Compound	Symmetry	Case	experiment	Method	Result
In2Al2NAs3	Cm	-	-	r2SCAN	mass density 5.014 g cm⁻³; mean distance to the closest neighbouring atom 2.287 Å; unit cell dimension a 13.29 Å; b lattice parameter 3.870 Å; cell length c 6.852 Å; angle between the a and c axes of the conventional cell 101.1 °
Ir2FeNi	I-4m2	-	-	r2SCAN	mass density 16.08 g cm⁻³; mean distance to the closest neighbouring atom 2.616 Å; unit cell dimension a 3.700 Å; cell length c 7.529 Å; mean distance between the iron site and the 12 closest atoms 2.632 Å
HfZrSbP	R3m	-	-	r2SCAN	mass density 8.376 g cm⁻³; mean distance to the closest neighbouring atom 2.670 Å; unit cell dimension a 3.794 Å; cell length c 20.15 Å; mean distance between the antimony site and the 6 closest atoms 2.946 Å
P2O2Se	I4/mmm	-	-	r2SCAN	mass density 4.537 g cm⁻³; mean distance to the closest neighbouring atom 2.195 Å; unit cell dimension a 3.435 Å; cell length c 10.72 Å; mean distance between the phosphorus site and the 4 closest atoms 2.012 Å
AuAsO4	C2/c	-	-	r2SCAN	mass density 6.054 g cm⁻³; mean distance to the closest neighbouring atom 1.757 Å; unit cell dimension a 8.062 Å; b lattice parameter 5.851 Å; cell length c 7.858 Å; angle between the a and c axes of the conventional cell 96.27 °
TiRhPdCu	Pmmm	-	-	PBEsol	mass density 9.884 g cm⁻³; mean distance to the closest neighbouring atom 2.589 Å; unit cell dimension a 3.501 Å; b lattice parameter 3.815 Å; cell length c 4.035 Å; mean distance between the titanium site and the 12 closest atoms 2.679 Å
HfZr3Ta4N4	I4mm	-	-	r2SCAN	mass density 11.86 g cm⁻³; mean distance to the closest neighbouring atom 2.147 Å; unit cell dimension a 4.712 Å; cell length c 15.54 Å; average bond length from Zr to its 5 closest atoms 2.328 Å; average bond length from Hf to its 5 closest atoms 2.321 Å
Ge2PtSe3S3	Cm	-	-	r2SCAN+rVV10	mass density 5.826 g cm⁻³; mean distance to the closest neighbouring atom 2.431 Å; unit cell dimension a 13.24 Å; b lattice parameter 3.549 Å; cell length c 8.566 Å; angle between the a and c axes of the conventional cell 107.6 °
Na2LaBiTe2S2	P2/m	-	-	r2SCAN	mass density 4.942 g cm⁻³; mean distance to the closest neighbouring atom 2.971 Å; unit cell dimension a 7.580 Å; b lattice parameter 4.346 Å; cell length c 7.735 Å; angle between the a and c axes of the conventional cell 109.9 °
SrMgGe	Pnma	-	a = 7.8, b = 4.56, c = 8.55 Å (on the paper's own axes)	r2SCAN	mass density 3.967 g cm⁻³; mean distance to the closest neighbouring atom 2.953 Å; unit cell dimension a 7.840 Å; b lattice parameter 4.613 Å; cell length c 8.543 Å; average bond length from Ge to its 9 closest atoms 3.114 Å
AlN	Fm-3m	biaxial ε_∥ = -1.2%, (001) plane	unstrained AlN (point group 6mm, P63mc): density = 3.26 g/cm³	r2SCAN	mass density 4.196 g cm⁻³; mean distance to the closest neighbouring atom 1.995 Å; shortest N–neighbor distance in the first coordination shell 1.995 Å; distance from N to its farthest first-shell neighbor 2.038 Å; out-of-plane strain ε_⊥ for the (001) orientation 0.965 %
Co3PtN	Pm-3m	biaxial ε_∥ = +2%, (001) plane	-	r2SCAN	mass density 11.48 g cm⁻³; mean distance to the closest neighbouring atom 2.058 Å; shortest Co–neighbor distance in the first coordination shell 1.868 Å; distance from Co to its farthest first-shell neighbor 1.933 Å; out-of-plane strain ε_⊥ for the (001) orientation -1.429 %
CsIrTe2	R-3m	-	-	r2SCAN	mass density 7.771 g cm⁻³; mean distance to the closest neighbouring atom 2.971 Å; unit cell dimension a 4.160 Å; cell length c 24.82 Å; mean distance between the tellurium site and the 3 closest atoms 2.713 Å
Mo3W2Ru	P4/mmm	-	-	r2SCAN	mass density 13.53 g cm⁻³; mean distance to the closest neighbouring atom 2.705 Å; unit cell dimension a 3.141 Å; cell length c 9.410 Å; mean distance between the molybdenum site and the 8 closest atoms 2.719 Å
Sr2ThLi2S5	C2/m	-	-	HSE06	mass density 4.169 g cm⁻³; mean distance to the closest neighbouring atom 2.648 Å; unit cell dimension a 13.45 Å; b lattice parameter 4.065 Å; cell length c 9.936 Å; angle between the a and c axes of the conventional cell 121.5 °
AuGePSe	R3m	-	-	r2SCAN	mass density 6.913 g cm⁻³; mean distance to the closest neighbouring atom 2.291 Å; unit cell dimension a 3.886 Å; cell length c 20.91 Å; mean distance between the gold site and the 4 closest atoms 2.558 Å